DFT results

r2SCAN gives CaRuAl2 in P4/mmm, No. 123 (cell parameters taken from CaRuGa2) a DOS near E_F (about ±0.2 eV) of 0.342 states/eV per atom, a Fermi velocity averaged over the Fermi surface of 4.904 10⁵ m/s, a Drude plasma energy ħω_p averaged over directions of 4.045 eV, an intraband plasma frequency ω_p (E ∥ ab) of 4.240 eV, a Drude ħω_p (c-axis component) of 3.621 eV and a mean ρ_0 × λ over crystal directions of 17.33 10⁻¹⁶ Ω m².
r2SCAN predicts that Cd2LaS3 in P-3m1, No. 164 has a DOS near E_F (about ±0.2 eV) of 0.403 states/eV per atom.
PBEsol predicts that InBSb2 in Pmm2, No. 25 has a volume per atom of 22.4 Å³ per atom.
HSE06 gives GaInNAs in Pmn21 (-3% biaxial strain in the (001) plane, other dimensions held) a calculated E_g of 0.00 eV.
AM05 gives Ba3Mg2Zn in P4/mmm, No. 123 a DOS near E_F (about ±0.2 eV) of 0.756 states/eV per atom.
r2SCAN gives V6CuPd in Pm-3 a heat of formation of -0.06 eV atom⁻¹.
rev-vdW-DF2 predicts that SnBiSe3 in R-3, No. 148 (remark: without LO-TO splitting) has a highest optical phonon frequency at Γ of 218 1/cm.
GW (G0W0@r2SCAN) gives Sn2Nb2O7 in C2/m, No. 12 a calculated E_g of 3.05 eV. In experiments on Sn2Nb2O7 (Fd-3m), the band gap is 2.3 eV (powder, diffuse reflectance absorption edge).